When a thin (110)-oriented layer of Ru4RhAl5 (parent-cubic {310} orientation, thickness of about 9 Å, with replacement of the outermost aluminum by indium) is calculated with optB88-vdW, the electronic density of states near the Fermi level (within about 0.2 eV) is 0.839 states/eV per atom.
When an Au dopant on a Pd site in Pd2AgSn (P4/mmm, tetragonal) (1 out of 16) is calculated with SCAN+rVV10, the electronic density of states near the Fermi level (within about 0.4 eV) is 0.448 states/eV per atom.
When Ni substituting for Al (site 4 of 5) in In3Al5P8 (R3m) (1 in 20) is calculated with r2SCAN (remark: doubtful: the moment doesn't fit the electron count, so bands are partly filled on this k-mesh), the total magnetization of the cell is 2.809 Bohr magnetons and the largest single-site spin moment (m_max) is 1.359 Bohr magnetons.
We ran r2SCAN on Ti2Au2Al3Ga (Fmmm, orthorhombic) and found that its density is 8.450 g cm⁻³, its average distance from each atom to its closest neighbor is 2.775 Å, its lattice parameter a is 7.681 Å, its b is 8.013 Å, its c lattice constant is 8.178 Å and its mean Al–neighbor distance (12 nearest neighbors) is 2.814 Å.
When Pb4CdS3Se2(11-20) (R3m, rhombohedral) (6.2 Å thick) is calculated with LDA (remark: doubtful: the cell's symmetry or starting geometry may have kept it from a lower structure), the valence band maximum below the vacuum level is 4.91 eV.
When a Be dopant on a Mg site in MgCd2HgS4 (I-42m, tetragonal) (1 out of 4) is calculated with r²SCAN+D3(BJ)-ATM, the substitution energy E_sub is 1.20 eV.
When a K dopant on a Ba site in BaI2O6 (C2/c, monoclinic) (1 out of 4) is calculated with r2SCAN, the theoretical largest energy gap near the Fermi level is 4.025 eV and the theoretical HOMO-LUMO gap is 0.000 eV.
When Mg substituting for Ni in ilmenite NiTiO3 (R-3) (1 in 8) is calculated with PBEsol+DMFT (remark: not the ground state), the largest paramagnetic-state d-shell local moment at long times is 1.846 Bohr magnetons and the largest unscreened (instantaneous) d-shell local moment is 1.893 Bohr magnetons.
We ran r2SCAN on Y3Ir (Pnma, orthorhombic) and found that its average volume per atom is 27.2 Å^3/atom.
When YMnFeGe2(100) (I-4m2, tetragonal) (3.9 Å thick) is calculated with r2SCAN, the theoretical energy band gap is 0.00 eV.
We ran SOGGA on β-RbCrCl3(100) (12.0 Å thick) (remark: not the ground state) and found that its theoretical energy band gap is 0.27 eV.
We ran v2-sregTM on the (0001) surface of HfGe2 (P6222) (21.0 Å film) and found that its work function is 3.82 eV.
When a (101) film of PtSi (about 8 Å thick) is calculated with BEEF-vdW, the electronic density of states near the Fermi level (within about 0.2 eV) is 0.459 states/eV per atom.
We ran PBEsol on CsKTi2O12I2 (C2, monoclinic) and found that its average electron effective mass is 0.77 m₀.
When SrPd2GaSn (P4/nmm, tetragonal) is calculated with PBEsol, the average volume per atom is 21.2 Å^3/atom.
We ran HSE06 on ScInW2O8 (P-3m1, trigonal) and found that its lattice parameter a is 5.843 Å and its c lattice constant is 7.571 Å.
We ran LDA on InGa2AlSe6(110) (C2/c, monoclinic) (8.4 Å thick) and found that its valence band maximum below the vacuum level is 5.79 eV.
We ran PET-OMAD-S (machine-learned potential) on Ba2Sr2Se3Te (I4/mmm, tetragonal) and found that its Hill-averaged shear modulus GH is 21.79 GPa, its VRH Young's modulus is 55.14 GPa, its elastic modulus C11 is 90.19 GPa, its elastic modulus C12 is 12.50 GPa, its elastic modulus C13 is 13.00 GPa and its elastic modulus C33 is 94.83 GPa.
We ran LDA on vacancy-ordered double perovskite cesium hafnium bromide(111) (Fm-3m, cubic) (12.4 Å thick) and found that its theoretical energy band gap is 3.30 eV.
We ran HSE06 on Ti4AgAl5(110) (P4/mmm, tetragonal) (4.0 Å thick) and found that its work function is 3.86 eV.
When a sheet of SbSe2 (C2/m) (4 layers) is calculated with TASK, the valence band maximum below the vacuum level is 4.87 eV.
We ran LDA on Cd substituting for Al in Al2C (P-3m1) (1 in 18) (remark: doubtful: it includes the strain energy of another functional's geometry) and found that its substitution energy E_sub is 2.08 eV.
We ran PBEsol on a N dopant on an O site (3-fold site) in GdNbO4 (gadolinium niobate) (C2/c, monoclinic) (1 out of 16) and found that its theoretical largest energy gap near the Fermi level is 2.343 eV and its theoretical HOMO-LUMO gap is 0.425 eV. In experiments on undoped GdNbO4 (monoclinic fergusonite, C2/c), the band gap is 4.93 eV (powder, UV-vis diffuse reflectance).
We ran r2SCAN on Ag2Pt3Cu3 (R-3m, rhombohedral) and found that its average volume per atom is 14.5 Å^3/atom.